DFT results

* Cs2ThBr2I4 [C2/m]: PBEsol ⟨ε_∞⟩ 3.734, n_∞ (orientational average) 1.932
* InGa6P7 (indium gallium phosphide) [R3m]: PBEsol (remark: doubtful) ⟨ε_∞⟩ 10.83, n_∞ (orientational average) 3.290
* Na2PbHgCl6 (sodium lead mercury chloride) [R3]: LDA ⟨ε_∞⟩ 3.932, n_∞ (orientational average) 1.983, birefringence Δn (n_e − n_o) 0.014
* KHI2 [I4/mcm], -1.5% biaxial strain in the (001) plane: r²SCAN+D3(BJ)-ATM ⟨ε_∞⟩ 3.372, n_∞ (orientational average) 1.836, birefringence Δn (n_e − n_o) -0.278
* columbite-type SnO2: HLE16 ⟨ε_∞⟩ 3.991, n_∞ (orientational average) 1.998; vs experiment: SnO2 (P42/mnm): refractive index = 2 (mean index); SnO2 (rutile, P42/mnm): electronic permittivity = 4 (directional average)
* Mg2GeO4 [Imma]: HLE16 ⟨ε_∞⟩ 2.854, n_∞ (orientational average) 1.689; vs experiment: Mg2GeO4 (Fd-3m): refractive index = 1.769 (powder, at 589 nm, grain immersion in white light)
* InAl2PAs2 [I-4m2]: PBEsol (remark: doubtful) ⟨ε_∞⟩ 10.49, κ_l,avg (300 K) 17.14 W m⁻¹ K⁻¹, phonon thermal conductivity κ_ph in the plane normal to c at 300 K 20.00 W m⁻¹ K⁻¹, orientation-averaged phonon thermal conductivity at 300 K for isotopically pure material 17.17 W m⁻¹ K⁻¹, n_∞ (orientational average) 3.238
* Sr2YAgSe4 [P2/m], at 2 GPa: PBEsol (remark: doubtful) ⟨ε_∞⟩ 7.447, n_∞ (orientational average) 2.729
* Sr4O2IBr3 [Cm]: r²SCAN+D3(BJ) ⟨ε_∞⟩ 3.313, n_∞ (orientational average) 1.820
* Cs5CuSb2 (cesium copper antimonide) [R-3m]: r²SCAN+D3(BJ)-ATM ⟨ε_∞⟩ 6.295, n_∞ (orientational average) 2.509
* CsRbK4Te2H2 [I4/mmm]: AK13 ⟨ε_∞⟩ 3.025, n_∞ (orientational average) 1.739, birefringence Δn (n_e − n_o) -0.023
* InAl2P2Sb [I-4m2]: PBEsol (remark: doubtful) ⟨ε_∞⟩ 10.68, κ_l,avg (300 K) 23.75 W m⁻¹ K⁻¹, phonon thermal conductivity κ_ph in the plane normal to c at 300 K 27.67 W m⁻¹ K⁻¹, orientation-averaged phonon thermal conductivity at 300 K for isotopically pure material 24.00 W m⁻¹ K⁻¹, n_∞ (orientational average) 3.268